1. orthorhombic CrFeP (space group Pnma): DFT-r2SCAN atomic volume 11 A^3/atom [observed: volume = 11.55 Å³/atom (diffraction)]
2. MgTi0.625Ge0.375O3 (space group R-3), random alloy: DFT-HSE06 theoretical band-gap energy 5.2 eV
3. tetragonal Ba4HfAs4 (210) (space group P4_2/nmc), terminated by Ba (out of BaAs) over As (out of BaAs), Ba (out of BaAs), As (out of BaAs), Ba (out of BaAs), Hf, As (out of BaAs) and BaAs, from the bulk band edges: DFT-HSE06 conduction band minimum below the vacuum level 1.8 eV
4. tetragonal Cs2PbI3Br (space group I4mm): r²SCAN+rVV10 energy above the hull (EAH) 72 meV/atom, cohesive energy (E_coh) 2.87 eV atom⁻¹, theoretical density 4.30 g/cm3, spin-orbit-corrected formation energy per atom -1.328 eV atom⁻¹
5. sinoite (disilicon dinitride oxide), complex of carbon incorporated on the nitrogen sublattice and carbon incorporated on the nitrogen sublattice (C_N–C_N): DFT-r2SCAN energy of the lowest-lying structure found with net charge -2 and pair distance 3.88 Å, referenced to the closest pair -0.42 eV
6. SrHfO3 (space group Pnma), O vacancy, site 4c at 0.48 0.25 0.57: DFT-HSE06 (remark: further charges may be stable) E_ZPL (hole capture, initial charge +1) 3.58 eV, Franck–Condon shift for hole capture at charge +1 1.04 eV, avg. phonon energy (h⁺ capture at q = +1) 54 meV, lower-bound estimate of the Huang–Rhys parameter S for hole trapping in charge state +1 19.3, ΔE_b (classical, nonradiative hole capture, q = +1) 1.56 eV, PL peak position for radiative hole capture by the +1 charge state 2.54 eV
7. trigonal GaAlN2 (space group P3m1), antisite nitrogen on the aluminum sublattice (N_Al): r²SCAN with HSE06 band edges number of unpaired electrons (q = +2) 0.00, number of unpaired electrons (q = +1) 1, number of unpaired electrons (q = 0) 0.00, number of unpaired electrons (q = -1) 1, number of unpaired electrons (q = -2) 0.00, number of unpaired electrons (q = -3) 1
8. Y3PtAl3Ge2 (space group P-62m), (0001) surface, ending in Y3Pt over Al3Ge2: DFT-r2SCAN workfunction 3.6 eV
9. rhombohedral Hf3ZrS8 (space group R-3m), interstitial hafnium (Hf_i): DD-RSH-CAM (remark: further charges may be stable) (+/0) defect level above the top of the valence band 1.69 eV, donor ionization energy (+/0) 0.25 eV, acceptor ionization energy (0/-) 1.82 eV, (0/-) defect level below the bottom of the conduction band 0.13 eV, (-/2-) defect level above the top of the valence band 1.89 eV, (-/2-) defect level below the bottom of the conduction band 0.06 eV
10. monoclinic nickel oxalate (NiC2O4) (space group P2_1/c), (001)-oriented surface, terminated by O over O and C: r²SCAN+U sphere-integrated magnetisation of the outermost nickel atoms 1.69 Bohr magnetons
11. trigonal Sr3Se2S (10-12) (space group P-3m1), terminated by Sr3Se2S over Sr3Se2S, from the bulk band edges: DFT-HSE06 conduction band minimum below the vacuum level 1.9 eV
12. orthorhombic CaAg2SiSe4 (space group I222), aluminum incorporated on the silicon sublattice (Al_Si): r²SCAN+rVV10 with HSE06 band edges (remark: Its formation energy is below zero at every Fermi level, so either the crystal takes up this defect in bulk, or a competing phase that would limit it isn't listed) acceptor ionization energy (0/-) 0.02 eV, (0/-) defect level below the bottom of the conduction band 0.78 eV